DFT results

HgCd2Te2Se (Cmc21)
functional: HSE06
calculated band gap: 1.0 eV

Sn3O4F4 (C2/c)
functional: an optimally tuned hybrid with spin-orbit coupling
calculated band gap: 5.2 eV

CsRb2K(TeO3)2 (P-3)
functional: HSE06
calculated band gap: 4.8 eV

Sr2Ta2O7 (Fd-3m)
functional: HSE06
calculated band gap: 3.1 eV
measured: Sr2Ta2O7 (Cmcm): band gap 4.6 eV

BaTe2 (I4/mcm)
functional: HSE06
calculated band gap: 1.1 eV

Cs3K(SO4)Te (P21/m)
functional: HSE06
calculated band gap: 3.4 eV

CaC2 (P63/mmc)
functional: HSE06+D3
calculated band gap: 3.0 eV

SnGe9Si6 (F-43m)
functional: HSE06 with spin-orbit coupling
calculated band gap: 0.8 eV

CdZnIn4Se4S4 (P-4)
functional: r2SCAN+rVV10
calculated band gap: 1.7 eV

NiPt17S36 (P2/m)
functional: r2SCAN+rVV10
calculated band gap: 0.3 eV

Ga2Ti2O7 (P21/c)
functional: HSE06
calculated band gap: 5.2 eV

Er3Zn4Si4 (P-6m2)
functional: r2SCAN
remark: 4f levels left out
calculated band gap: 0.0 eV

β-PbO (Pbcm)
functional: HSE06
calculated band gap: 3.0 eV
measured: band gap 2.8 eV (massicot)

Zn2Be8PoTe9 (Cm)
functional: HSE06 with spin-orbit coupling
calculated band gap: 1.9 eV

Cd3Zn2TeSe4 (Imm2)
functional: G0W0 with spin-orbit coupling
calculated band gap: 1.5 eV

orthorhombic NaOH
functional: HSE06
calculated band gap: 4.9 eV

Ag2SO2 (P213)
functional: r2SCAN
calculated band gap: 1.1 eV

GdAg12Cd11ZnGa11Te36 (Cm)
functional: HSE06
calculated band gap: 0.8 eV

Zn2Ge3O8 (P4332)
functional: an optimally tuned hybrid with spin-orbit coupling
calculated band gap: 5.5 eV

Sr23HgZr4O32 (Cmmm), non-spin-polarized
functional: PBE0
calculated band gap: 4.2 eV

Lu3YN4 (P63/mmc)
functional: HSE06
calculated band gap: 1.6 eV

Mg15CdO16 (Im-3m)
functional: HSE06
calculated band gap: 5.7 eV

Sn2S3 (R-3)
functional: G0W0 with spin-orbit coupling
calculated band gap: 1.2 eV
measured: Sn2S3 (Pnma): band gap 1.1 eV (single crystal, 300 K, indirect, XPS and IPES)

Na4Sn2Ge3O12 (R-3c)
functional: r2SCAN
calculated band gap: 3.2 eV